Simulation summary

* Cs2RbBiF6 (#225): PBE volume per atom 24.8 A^3/atom [measured: volume 22.96 Å³/atom (diffraction)]
* Na2Zn2CSe (P4mm), +2.4% uniaxial strain along [001], other dimensions held: RPBE+D3 CBM effective mass 0.12 m0
* Ga2In3AlN6 (#38): r²SCAN calculated smallest direct gap 1.677 eV
* Ga (Cmce), -2.4% biaxial strain in the (001) plane: PBEsol (remark: without LO-TO splitting) highest Γ-point phonon frequency 249 cm⁻¹ [measured: unstrained Ga (Cmce): highest zone-centre phonon 246 cm⁻¹ (Raman scattering)]
* NaAuAs (#194): WC (remark: without LO-TO splitting) highest Γ-point phonon frequency 204 cm⁻¹
* In2TeSe, 2D slab, in-plane ε_xx = ε_yy = +2%: PBE avg. NN distance r_NN 2.797 Å, thickness between the outermost atoms 5.389 Å, shortest center-to-vertex distance in the Te coordination polyhedron 2.869 Å, distance from tellurium to the furthest atom in its first coordination sphere 2.869 Å
* CaF2-type CoSi2: r²SCAN unit cell dimension a 5.313 Å, crystal density 5.097 g/cm³, avg. NN distance r_NN 2.301 Å, shortest center-to-vertex distance in the Co coordination polyhedron 2.301 Å, distance from cobalt to the furthest atom in its first coordination sphere 2.301 Å [measured: a = 5.376 Å (fluorite type), density 4.9 g/cm³ (cubic, 298 K)]
* GeBiSbTe4, 2D slab, in-plane ε_xx = ε_yy = +1%: PBE min. optical phonon freq. at Γ (imag. as negative) 26.28 cm⁻¹